Computed values

formula	space group	case	method	result	experiment
NbSnPtSe5S	-	sheet	optB88-vdW	WF 5.49 eV	-
Ga3PAsSb	Imm2	-	PET-OMat-S+D3(BJ) (machine-learned potential)	E_form -0.21 eV/atom	-
K2NiF4-type Cs2AgF4(001) surface	I4/mmm	14.8 Å film	GGA-PBE	mean nearest-neighbour distance 2.473 Å; slab thickness between the outermost nuclei 11.80 Å; separation of the closest pair of atoms 2.185 Å	-
ReAg2Cl6	R-3	neutral vacancy on the silver sublattice (V_Ag), 36-atom cell, from the pure elements	rev-vdW-DF2	formation energy 0.35 eV	-
rutile GeO2(001) surface	-	8.7 Å film	GGA-PBE	EA 6.60 eV	-
Cu2ZnPbS4	I-4	-	GGA-PBEsol	unit-cell parameter a 5.449 Å; lattice parameter c 10.91 Å	-
ordered Sn0.25Si0.75(110) surface	C2/m	3.9 Å film, hydrogen-capped	GGA-PBEsol	surface formation energy with respect to the bulk and H2 molecules 0.275 J/m^2	-
LaB6	Pm-3m	neutral La vacancy, 28-atom cell	GGA-PBEsol	avg. 1NN radial relaxation around the defect (+ outward, − inward) -0.008 Å; largest displacement of a host atom 0.012 Å	-
MgO(001) surface	-	8.3 Å film	rigid-ion Morse (force field)	surface energy per unit area 1.11 J/m^2	surface energy 1.2 J/m² ((001) face, extrapolated to 0 K)
HfSSe	P3m1	sheet, 4 layers	GGA-PBEsol	calculated minimum direct energy gap 1.445 eV	-
zinc-blende AlP	F-43m	-	MACE-MPA-0 (machine-learned potential)	average volume per atom 20.7 Å³ per atom	-
rutile-type SiO2(100) surface	-	8.4 Å film	GGA-PBEsol	surface energy per unit area 1.31 J/m^2	SiO2 (phase not stated): mean surface energy 0.307 J/m² (silica)
InGaAlP3	P3m1	(11-20) surface, 4.0 Å film	GGA-PBE	ionization potential 5.71 eV	-
Ti5Te4	I4/m	-	PET-OMat-S (machine-learned potential)	average volume per atom 21.8 Å³ per atom	volume 21.65 Å³/atom (diffraction)
CsAg3S2	C2/m	-	PET-OMAD-S+D3(BJ) (machine-learned potential)	E_form -0.47 eV/atom	-
rock-salt SrO	Fm-3m	neutral Sr vacancy, 32-atom cell	GGA-PBEsol	avg. 1NN radial relaxation around the defect (+ outward, − inward) 0.195 Å; largest displacement of a host atom 0.195 Å	-